[GGA-PBEsol] MgIn2O4 (Cmce): V/N = 12.3 Å3/atom
[GAM] AuGaGeSe4 (I-4, tetragonal): V/N = 27.7 Å3/atom
[GGA-PBEsol] V2WSiGe5 (P1, triclinic), uniaxially strained by -2.4% along [010]: V/N = 14.0 Å3/atom
[TPSS] CoPt4Ni3 (I4/mmm, tetragonal), at 1.5 GPa: V/N = 13.1 Å3/atom
[r²SCAN] Ti2WAl2 (P4/mbm, tetragonal): V/N = 16.0 Å3/atom
[rev-vdW-DF2] Mg2TiNbIr2Zn2 (P-4m2, tetragonal): V/N = 15.5 Å3/atom
[GGA-PBEsol] Na2IrF6 (P-31m), +1% biaxial strain in the (0001) plane: V/N = 13.5 Å3/atom
[MACE-MPA-0+D3(BJ) (machine-learned potential)] thiourea (Pmc21, orthorhombic): V/N = 10.7 Å3/atom
[rev-vdW-DF2] VMoS2Te2 (R3m, rhombohedral): V/N = 21.3 Å3/atom
[GGA-PBEsol] HfZrPtCo (F-43m): V/N = 16.8 Å3/atom
[r²SCAN] Sn3SiC (Ima2): V/N = 20.6 Å3/atom
[LDA] WAu5 (P-62m, hexagonal), under biaxial strain of +2.4% in the (0001) plane: V/N = 16.7 Å3/atom
[TM] L12 Pd3Sn, under biaxial strain of -1% in the (001) plane: V/N = 15.7 Å3/atom; vs experiment: unstrained Pd3Sn (Pm-3m): volume = 15.71 Å³/atom (diffraction)
[SevenNet-l3i5 (machine-learned potential)] KScSSe (R3m, rhombohedral): V/N = 24.7 Å3/atom
[GGA-PBEsol] VFe4AlSi2 (R3m, rhombohedral), R3m chemical order, 50% hetero-pairs: V/N = 10.7 Å3/atom
[GGA-PBEsol] ZrHg2Sb (I-4m2, tetragonal): V/N = 21.7 Å3/atom